Simulation summary

compound, space group, case, method, remark, net magnetization [μ_B/atom], experiment
NiAs-type CrTe, -, -, LDA, -, 1.9, "saturation moment per atom = 1.23 μB (B8_1 (NiAs type), given as 2S)"
TiVO4, Pmn21, "(100) surface, 4.4 Å film", r²SCAN, -, 0.2, -
FeCoNi, -, "(100)-oriented film, ~12 Å slab cut parallel to the {0001} planes of the hexagonal parent structure", GGA-PBEsol, -, 1.4, -
PdNi5, -, "(100)-oriented film, slab thickness ca. 8 Å, Miller indices {110} in the underlying cubic lattice, Pt substitution at the outermost Ni positions", GGA-PBEsol, -, 0.5, -
L10 NiFe, No. 123, -, r²SCAN, -, 1.7, "Fe0.5Ni0.5 (alloy, Fm-3m): saturation moment per atom = 1.69 μB (experimental value quoted from Swartzendruber et al.)"
GeCrTe3, -, freestanding sheet, GGA-PBE, -, 0.6, -
Heusler MnCo2Si, -, -, GGA-PBE, -, 1.2, saturation moment per atom = 1.27 μB
LiVF4, No. 88, -, GGA-PBE, -, 0.3, -
CdIrO3, No. 63, -, GGA-PBE, -, 0.1, -
Fe3Co2Pd, P4/mmm, -, LDA (VWN), -, 2.0, -
Heusler MnNi2Sb, -, "(110) surface plane, 4.2 Å thin film", LDA, -, 1.1, -
VBr3, R-3, "sheet, 2 layers", LDA, -, 0.5, -
Ta, -, "(111)-oriented film, about 10 Å thick, with iron in place of the outermost tantalum", LDA, -, 0.2, -
MnCoBi2Sb2, No. 6, -, GGA-PBEsol, -, 0.4, -
Ti3Cr2N5, No. 12, -, optB86b-vdW, -, 0.4, -
VPtSi, -, "(110) film, about 8 Å thick (on the ordered crystal's own axes)", vdW-DF-C09, -, 0.3, -
ordered CrBr0.5Cl2.5, -, freestanding sheet, PBE+rVV10L+U, -, 0.8, -
CsCrS2, R-3m, "(11-20) surface, 5.5 Å film", GGA-PBEsol, -, 0.5, -
CoNi2Cu2, No. 139, "(110) surface plane, 5.3 Å thin film", GGA-PBEsol, -, 0.6, -
BaCr2As2, No. 139, "(101) surface plane, 7.8 Å thin film", GGA-PBE, not the ground state, 1.2, -
fct FePt, -, "(110) surface plane, 7.6 Å thin film", GGA-PBEsol, -, 1.7, -
TiMnZnPb, No. 25, "(110) surface plane, 9.4 Å thin film", GGA-PBEsol, doubtful, 0.6, -
spinel CoCr2O4, Fd-3m, -, GGA-PBE, not the ground state, 1.3, saturation moment per atom = 0.0257 μB (spinel)
Gd2BiO2, I4/mmm, -, GGA-PBEsol, -, 2.8, -